Calculated properties

With G₀W₀@HSE06, we obtain for K3SmGa3B12S12I (space group P6322) (on the r2SCAN structure) (remark: 4f levels left out) a theoretical band gap of 4.5 eV. Experimentally, it has an optical gap of 2.35 eV (diffuse reflectance). With RPBE, we obtain for hcp gadolinium an elastic constant C33 of 66.0 GPa, an elastic constant C44 of 21.1 GPa and an elastic constant C66 of 21.6 GPa. In the lab, Gd (P63/mmc) shows a C33 of 71.2 GPa (hexagonal, single crystal, 298 K) and a C44 of 20.8 GPa (hexagonal, single crystal, 298 K). Calculations on monoclinic KSb (space group P2_1/c) (geometry: r2SCAN-rVV10) with r2SCANh yield a theoretical band gap of 1.4 eV. Experimentally, KSb (P21/c) has a band gap of 0.9 eV. With r2SCAN, we obtain for perovskite barium zirconium sulfide a crystal cohesive energy of 5.46 eV/atom. Calculations on K2CuNbS4 (space group Fddd) with PBEsol yield a lattice parameter a of 5.496 angstrom, a unit-cell parameter b of 12.992 angstrom and a c-axis lattice parameter of 22.890 angstrom. In experiments on it, a = 5.585, b = 13.132, c = 23.126 Å (diffraction, on the paper's own axes). Calculations on perovskite NaOsO3 with B3LYP yield a cell volume per atom of 11 Å³/atom. Calculations on 2H-molybdenum diselenide (space group P6_3/mmc) (geometry: r2SCAN-rVV10) with r2SCANh yield a theoretical direct gap Eg^dir of 1.90 eV. In the lab, MoSe2 (P63/mmc) shows a smallest direct gap of 1.57 eV (300 K, A exciton transition energy, exciton binding not added). Calculations on R-phase bismuth ferrite with vdW-DF2 yield an effective isotropic shear modulus μ of 22.2 GPa, an aggregate Young's modulus of 61.0 GPa, a polycrystalline Poisson's ratio ν of 0.376, an elastic constant C11 of 175 GPa, an elastic constant C12 of 94.6 GPa and an elastic constant C13 of 33.2 GPa. Experimentally, it has a C11 of 215 GPa (by acoustic pump-probe spectroscopy, on a single crystal). Calculations on tetragonal Zr2Co (space group I4/mcm) with r2SCAN+D4 yield an E_f of -0.2 eV/atom. As measured, it has a formation enthalpy of -79.3 kJ/mol, or -0.274 eV per atom (by direct synthesis calorimetry). With optB86b-vdW, we obtain for cubic Nb3Ir (space group Pm-3n) a lattice parameter a of 5.137 angstrom. In the lab, Nb3Ir (Pm-3n) shows a = 5.131 Å (A15, 298 K). Calculations on Cs2ZnGe3Te8 (space group P212121) with r2SCANh yield an E_f of -0.5 eV/atom. Calculations on monoclinic CsSbS2 (space group P2_1/c) with optB86b-vdW yield a theoretical direct gap Eg^dir of 1.97 eV. With PBEsol with ACBN0's U's, we obtain for Ta3N5 (space group Cmcm) (on the r2SCAN structure) a theoretical band gap of 2.2 eV. Calculations on rhombohedral chromium tribromide with PBE yield a lattice parameter a of 6.441 angstrom and a c-axis lattice parameter of 21.339 angstrom. When it is measured, a = 6.302, c = 18.332 Å (rhombohedral BiI3 type, 300 K, hexagonal setting, powder diffraction). Calculations on orthorhombic Rh2Si (space group Pnma) with r2SCAN yield a lattice parameter a of 5.455 angstrom, a unit-cell parameter b of 3.922 angstrom and a c-axis lattice parameter of 7.364 angstrom. When Rh2Si (Pnma) is measured, a = 5.41, b = 3.93, c = 7.38 Å (X-ray diffraction, on the paper's own axes). Calculations on chalcopyrite silver gallium sulfide with r2SCAN (remark: without LO-TO splitting) yield a highest Γ-point phonon frequency of 359 cm⁻¹. Experimentally, it has a highest zone-centre phonon of 368.3 cm⁻¹ (E(TO) mode). Calculations on Mo5Ge3 (space group P63/mcm) with PBE yield a cell volume per atom of 15 Å³/atom. With B3LYP, we obtain for orthorhombic Ga2SnGeS6 (space group Fdd2) a theoretical band gap of 2.2 eV. With BEEF-vdW, we obtain for Cs2TeI6 (space group Fm-3m) a cell volume per atom of 51 Å³/atom. Calculations on hexagonal close-packed rhenium with HSEsol yield a T_Debye of 420 K. Experiment gives it a Debye temperature of 415 K (calorimetric, low-temperature specific heat). Calculations on rocksalt tin telluride with optB88-vdW yield a lattice parameter a of 6.415 angstrom. In experiments on it, a = 6.31 Å (single crystal, single-crystal X-ray diffraction). With r2SCAN+D4, we obtain for fluorite thorium dioxide a lattice parameter a of 5.591 angstrom. Measurements on it find a = 5.59 Å (cubic). Calculations on inverse spinel magnesium ferrite (space group Imma) with LDA yield a cell volume per atom of 10 Å³/atom. In the lab, MgFe2O4 (P4122) shows a volume of 9.98 Å³/atom (diffraction). Calculations on PbF2 (space group Fm-3m) with r2SCAN yield a bulk elastic modulus of 77 GPa. As measured, it has a bulk modulus of 60.7 GPa (β).